Compound, Space group, Case, expt., Theory, V/N [A^3/atom]
hexagonal Laves phase MgCo2, -, -, -, r2SCAN, 13
Li3Zr4As5, P-3m1, -, -, r2SCAN, 18
AgMnPdF5, "Pm, No. 6", -, -, r²SCAN+U, 15
CsAgCd3S4, "R3m, No. 160", -, -, r2SCAN, 26
SbH2SCl3, "P2_1/m, No. 11", -, -, r²SCAN+D4, 24
CsSnBi, "Imm2, No. 44", -, -, r²SCAN+rVV10, 50
IrPdB, "Fdd2, No. 43", -, volume = 12.26 Å³/atom (diffraction), PBE, 13
MnCo2B2, "Cmmm, No. 65", no spin, -, r2SCAN, 8
Na2CdO2, Pbcn, -, -, HSE06, 15
Hf2B2O7, "C2/m, No. 12", -, -, PBE, 10
LiSr2SiO4F, "P2_1/m, No. 11", -, -, r2SCAN, 13
Ba2ZnN2, "I4/mmm, No. 139", -, volume = 22.51 Å³/atom (diffraction), PBE, 23
Rb2LiVS4, "Fddd, No. 70", -, volume = 27.53 Å³/atom (diffraction), r²SCAN+rVV10, 27
Cs2CaScI6, "Imm2, No. 44", -, -, r²SCAN+rVV10, 42
InGaAl2Sb4, "I-4, No. 82", -, -, r2SCAN, 31
Si3H8O(OH)2, "P1, No. 1", -, -, r²SCAN+D4, 12
NiBe2B3, "P2_1/m, No. 11", -, -, r2SCAN, 7
KCu2Te2, "Pnnm, No. 58", -, -, r²SCAN+rVV10, 29
MnOF2, "C2/c, No. 15", -, -, r²SCAN+U, 11
Rb2Mo8O25, "C2/m, No. 12", -, -, r²SCAN+rVV10, 15
LaFeNi4, "P6/mmm, No. 191", -, -, r2SCAN, 14
LuBeSi, P63/mmc, -, -, PBE, 16
LiAgO2, "C2/m, No. 12", -, -, r2SCAN, 11
LaGdI5Br, "P1, No. 1", -, -, r2SCAN, 48